1. NbVO5 (P21/m, monoclinic): PBEsol+U calculated energy band gap 2.21 eV
2. Nb8W (I4/mmm), (110) surface, 13.8 Å film: HSE06 hybrid DFT calculated energy band gap 0.00 eV
3. (110) SnSeTe surface (C2/m, monoclinic), 7.6 Å thick film: HSE12s+SOC calculated energy band gap 0.00 eV
4. (010) YGe2NbO6 surface (Amm2, orthorhombic), 12.4 Å thick film: HSE06 hybrid DFT calculated energy band gap 3.75 eV
5. (010) Ni3Te2Se4 surface (C2/m, monoclinic), 3.7 Å thick film: DFT (PBEsol) calculated energy band gap 0.00 eV
6. (110) NbMo8 surface (I4/mmm, tetragonal), 6.7 Å thick film: HSE06 hybrid DFT calculated energy band gap 0.00 eV
7. (001) rock-salt yttrium antimonide surface, 18.4 Å thick film: HSE06 hybrid DFT calculated energy band gap 0.00 eV
8. (010) CdGe2O5 surface (P-1, triclinic), 9.9 Å thick film: r2SCAN meta-GGA calculated energy band gap 2.06 eV
9. (100) ThCrS3 surface (Pnma, orthorhombic), 3.5 Å thick film: HSE06 hybrid DFT (remark: not the ground state) calculated energy band gap 2.46 eV
10. Ti2TaCo3 (Imma), (001) surface, 11.8 Å film: HSE06 hybrid DFT calculated energy band gap 0.00 eV
11. La2NiSn4 (Amm2, orthorhombic): HSE12s calculated energy band gap 0.00 eV
12. ZnPS3 (P-1, triclinic), 2D form, 2-layer slab: HSE06+D3 calculated energy band gap 4.18 eV; vs expt.: bulk ZnPS3 (C2/m): optical gap = 3.4 eV
13. RbInS2 (R-3m, rhombohedral): HSE06 hybrid DFT calculated energy band gap 2.83 eV
14. (100) BaRhGe3 surface (I4mm, tetragonal), 6.8 Å thick film: HSE06 hybrid DFT calculated energy band gap 0.00 eV
15. VW3N4 (Imm2): r2SCAN-L calculated energy band gap 0.00 eV
16. (110) Sc3BiTe2 surface (I4/mmm, tetragonal), 8.8 Å thick film: HSEsol calculated energy band gap 0.00 eV
17. (100) ordered In0.75Ga0.25P surface (I-42m, tetragonal), 11.5 Å thick film: HSE06 hybrid DFT calculated energy band gap 1.89 eV; vs expt.: In0.75Ga0.25P (P63mc): band gap = 1.6 eV (nanostructure, 10 K, photoluminescence assigned to band-to-band emission)
18. (110) Sc3CoZn2 surface (P4/mmm, tetragonal), 6.8 Å thick film: r2SCAN meta-GGA calculated energy band gap 0.00 eV
19. HfRhNiZn (I-4m2), (100) surface, 8.1 Å film: HSE06 hybrid DFT calculated energy band gap 0.00 eV
20. V2HfMoO8 (Cmm2), (010) surface, 10.0 Å film: r2SCAN meta-GGA calculated energy band gap 0.00 eV
21. (110) InCu3O2 surface (Cmce, orthorhombic), 4.6 Å thick film: HSE06 hybrid DFT calculated energy band gap 1.98 eV
22. FeCo2Ge (Fm-3m, cubic): WC calculated energy band gap 0.00 eV
23. (11-20) ordered Mg0.2Zn0.8S0.8Te0.2 surface (R3m, rhombohedral), 7.9 Å thick film: HSE06 hybrid DFT calculated energy band gap 2.94 eV
24. Nb2CoAl3, (10-10) surface slab, film thickness ~13 Å, plane indexed on the ordered lattice, Si replacing the outermost Al atoms: HSE06 hybrid DFT calculated energy band gap 0.00 eV